Calculated properties

crystal  space group  system  measured  method  result
Lu2CdSe4  Fd-3m  gap: HSE06, wavelength: 589, thickness: 500  -  r2SCAN+rVV10 with independent particles and HSE06's gap, at long wavelengths  static refractive index in the independent-particle approximation 2.53; static birefringence Δn (IPA) 0.000
Mn2Cu4InSn  P4/mmm  -  -  r2SCAN  compression modulus 113 GPa
Au2Sc3F15  Cmmm  -  -  r2SCAN+rVV10  shear modulus μ 21 GPa; tensile modulus 54 GPa
RbTaS3  Pnma  -  -  r2SCAN+rVV10  mean atomic volume 27 Å^3/atom
NiMnF4  P2  -  -  r2SCAN+U  maximum local magnetic moment 4.24 μB; saturation magnetic polarisation J_s 0.81 T; energy gain of the FM state over the most stable alternative spin configuration -20 meV per magnetic atom
half-Heusler ZrPtSn  -  -  -  QSGW  minimum vertical gap E_g,dir in qsGW 1.97 eV
Tl3OI  P63/mmc  -  -  PBEsol's bands and phonons, by Fröhlich's formula  Fröhlich coupling constant α of the more strongly coupled carrier 1.3
Bi2CoRhO6  C2/m  -  -  r2SCAN  crystal density 8.33 g/cm^3; E_compound − E_competing phases 84 meV per atom; atomisation energy per atom 4.31 eV atom⁻¹
V2Re3Mn  P-3m1  -  -  r2SCAN  enthalpy of formation -0.3 eV atom⁻¹
Ca5Mn4O10  C2  -  -  r2SCAN+U  total magnetic moment per atom 0.0 μB per atom
ordered NaBr0.5Cl1.5  R-3m  -  -  HSE06  computed minimum direct band gap 3.31 eV
Cs2HgTe2  Ibam  -  -  PBE  total magnetic moment per atom 0.0 μB per atom
NaOH  Imm2  -  NaOH (P21/m): volume = 10.98 Å³/atom (diffraction)  r2SCAN+D3  mean atomic volume 9 Å^3/atom
Heusler Pd2HfAl  -  -  -  PBE  mean atomic volume 17 Å^3/atom
SrAuAs  P63/mmc  -  -  r2SCAN  total magnetic moment per atom 0.0 μB per atom
C14 HfMn2  -  -  -  PBE  total magnetic moment per atom 0.4 μB per atom